## fluorite-type MgF2
PBEsol+D3(BJ) results
Hill shear modulus: 30.01 GPa
Young's modulus (Voigt–Reuss–Hill average): 81.62 GPa
elastic modulus C11: 248.9 GPa
elastic modulus C12: 21.27 GPa
elastic modulus C44: 6.58 GPa
expt.: MgF2 (P42/mnm): Young's modulus 115 GPa; MgF2 (rutile, P42/mnm): shear modulus 55.06 GPa (polycrystal, 298 K, ultrasonic pulse)

## Cu3Au-type PtNi3, pressurized to 2 GPa
GGA-PBE results
unit-cell parameter a: 3.643 Å
mass per unit volume: 12.75 g/cc
average nearest-neighbour interatomic distance: 2.576 Å
min. Pt–1NN distance: 2.576 Å
distance from Pt to its farthest first-shell neighbor: 2.576 Å
ΔV/V: -0.945 %
expt.: PtNi3 (Pm-3m) at ambient pressure: a = 3.646 Å (295 K)

## spinel CdAl2Se4
SCAN results
formation energy: -0.89 eV/atom

## ZnO
MACE-MPA-0+D3(BJ) (machine-learned potential) results
mean atomic volume: 12.2 Å^3/atom
expt.: volume 11.90 Å³/atom (293 K, diffraction)

## alpha-W2C [No. 164]
GGA-PBEsol results
mass per unit volume: 17.04 g/cc
average nearest-neighbour interatomic distance: 2.113 Å
unit-cell parameter a: 3.032 Å
unit-cell parameter c: 4.649 Å
average W-site bond length (3 nearest neighbors): 2.113 Å
expt.: density 17.2 g/cm³ (Mo2C type, pycnometer), a = 2.98, c = 4.71 Å (Cd(OH)2 type, electron diffraction)

## PbCaSn2O6 [I-42m]
SCAN results
remark: doubtful
hole eff. mass (directional harmonic avg.): 1.306 m₀

## defect chalcopyrite ZnGa2S4 [I-4]
r2SCAN+D3(BJ) results
mean atomic volume: 20.5 Å^3/atom

## ZrCo6Ge6 [No. 191], biaxially strained by -0.8% in the (11-20) plane
WC results
density of states N(E) averaged over approximately EF ± 0.4 eV: 0.749 states/eV per atom
ΔE vs. the undeformed cell: 2.314 meV per atom
average in-plane stress (tensile positive): -3.651 GPa

## ordered Si0.125Ge0.875 [No. 215]
SevenNet-l3i5 (machine-learned potential) results
formation energy: 0.00 eV/atom

## Ni [I4/mmm]
GGA-PBE results
Hill shear modulus: 78.31 GPa
Young's modulus (Voigt–Reuss–Hill average): 207.6 GPa
largest local magnetic moment (spin contribution): 0.149 Bohr magnetons
Hill-averaged Poisson ratio: 0.325
vL (polycrystal): 5.797 km s⁻¹
transverse acoustic velocity vT in polycrystalline form: 2.950 km s⁻¹
expt.: Ni (Fm-3m): Young's modulus 200 GPa (annealed), ordered moment 0.62 μB (for Ni, neutron scattering), Poisson's ratio 0.31 (293 K), longitudinal speed of sound 6040 m/s (298 K), transverse speed of sound 2.96 km/s (polycrystal, 293 K); Ni (fcc, Fm-3m): shear modulus 76 GPa

## Li2LaBiS4 [C2/m]
PET-MAD-S 1.6+D3(BJ) (machine-learned potential) results
bulk elastic modulus: 46 GPa

## C15 ZrV2, biaxially strained by -3.6% in the (001) plane
AM05 results
density of states N(E) averaged over approximately EF ± 0.2 eV: 1.740 states/eV per atom
ΔE vs. the undeformed cell: 12.39 meV per atom
average in-plane stress (tensile positive): -4.617 GPa

## ordered In0.6Sc0.4N [No. 166], fixed Lu3Sc2N5 cell
GGA-PBE results
average nearest-neighbour interatomic distance: 2.315 Å
average In-site bond length (6 nearest neighbors): 2.364 Å

## ordered BaZr0.5Ti0.5O3 [No. 25], biaxially strained by -1% in the (001) plane
GGA-PBEsol results
ΔE vs. the undeformed cell: 3.179 meV per atom
average in-plane stress (tensile positive): -3.509 GPa

## ordered NiGe0.25Si0.75 [No. 6], uniaxial [100] strain of +1%
GFN1-xTB (tight binding) results
remark: doubtful: it relaxed to a cell whose proportions differ from the given one's by over 8%
ΔE vs. the undeformed cell: 0.300 meV per atom
uniaxial stress (+ tensile, − compressive): 0.736 GPa

## Bi4AsTe4Cl [No. 12]
PBE+D3(BJ) results
mean atomic volume: 31.3 Å^3/atom

## HfTiO4 [P21212], +1.5% shear strain between [100] and [010]
LDA results
calculated min. direct gap: 2.695 eV

## Pb2Si4CGe5 [No. 156]
GGA-PBEsol results
mean atomic volume: 20.7 Å^3/atom

## TaNbN2 [P3m1]
PET-MAD-S 1.6 (machine-learned potential) results
bulk elastic modulus: 239 GPa

## Ge2Y2Te5 [No. 164], biaxially strained by -3% in the (0001) plane
HSE06@PBE results
calculated min. direct gap: 1.257 eV

## As2Te3, sheet
PBE0@PBE results
calculated energy gap: 1.54 eV

## TaPbSe2 [No. 187], uniaxial [11-20] strain of -2%
GGA-PBEsol results
mean ε_trans: 0.436 %

## NaBiTi2O6 [P4mm]
LDA results
static dielectric constant: 93.2
expt.: Bi0.5Na0.5TiO3 (alloy, perovskite, rhombohedral, R3c): static permittivity 705 (ceramic, 298 K, at 100 kHz, 95% dense, LCR meter)

## ordered PbZr0.5Ti0.5O3 [No. 123]
GGA-PBE results
mean atomic volume: 13.6 Å^3/atom